PBE predicts that CaZn$_2$Sb$_2$ [No. 164] (at 6 GPa) has a lattice constant a of 4.352 Å, a lattice constant c of 7.157 Å, a density of 5.861 g/cm³, a mean distance to the nearest neighbour of 2.738 Å, a shortest distance from Zn to its first shell of neighbours of 2.651 Å and a longest distance from Zn to its first shell of neighbours of 2.730 Å. Measurements on CaZn2Sb2 (trigonal CaAl2Si2 type, P-3m1) at ambient pressure find a = 4.434, c = 7.449 Å (173 K, single crystal x-ray diffraction).
PBE gives Mn3Fe2Ni5 [P4/mmm] a net magnetic moment of 2.00 μB per atom.
PBE gives Ge$_3$HfTi$_2$O$_9$ [No. 123] a calculated smallest direct gap of 1.549 eV.
PBE predicts that a 2D slab of bismuth(III) chloride (uniaxial ΔL/L$_0$ = +1.6% along the in-plane direction orthogonal to a shortest lattice vector) has an electron affinity of 4.45 eV.
SevenNet-l3i5 (machine-learned potential) predicts that InGaAlAs$_3$ [No. 156] has a bulk modulus of 57 GPa.
PET-OMat-S (machine-learned potential) gives L12 scandium trialuminide a volume of 17.3 Å³ per atom.
r2SCAN gives RuIr$_3$Sn$_4$ [No. 146] (remark: doubtful: it includes the strain energy of another functional's geometry) a formation energy of -0.05 eV per atom.
PET-MAD-S 1.6 (machine-learned potential) gives GaAl$_2$As$_3$ [No. 44] (biaxially strained by +3% in the (001) plane) a volume of 23.6 Å³ per atom.
PBEsol gives HfTiSi$_2$O$_8$ [No. 119] (lattice fixed to that of HfZrSi$_2$O$_8$) a mean distance to the nearest neighbour of 1.726 Å and a mean distance from the Ti site to its 8 nearest neighbours of 2.156 Å.
r2SCAN predicts that potassium bismuth disulfide [No. 74] has an energy relative to the R-3m order of 146.2 meV/atom.
CHGNet 0.3.0 (machine-learned potential) gives Ruddlesden-Popper Sr2SnO4 [I4/mmm] (+0.5% biaxial strain in the (001) plane) an energy relative to the unstrained cell of 0.419 meV/atom and a mean in-plane stress, positive in tension of 0.818 GPa.
PW91 predicts that cobalt metal [No. 225] (non-spin-polarized) has a volume of 10.3 Å³ per atom. In experiments on Co (Fm-3m), the volume is 11.13 Å³/atom (291 K, diffraction).